Computed values

Compound & Space group & Case & measured & Theory & Remark & Result \\
\hline
SeSnTe & - & two-dimensional crystal & - & HSE06 & doubtful: this k-mesh is coarse for a metal & work function 5.11 eV \\
GeSiTa & I4mm & biaxial ε∥ = -0.75%, (001) plane & - & PBE & - & strain normal to the (001) plane 0.355 % \\
Hf₂S₃Se₃Sn & - & two-dimensional crystal & - & PBE & doubtful & ionization energy 6.10 eV \\
lanthanum nickel silicide (La₃Ni₄Si₄) & Immm & (001) biaxial strain, ε∥ = +1%, ε⊥ = 0 & unstrained La3Ni4Si4 (Immm): band gap = 0 eV (a metal, no gap) & PBEsol & - & computed band gap 0.00 eV \\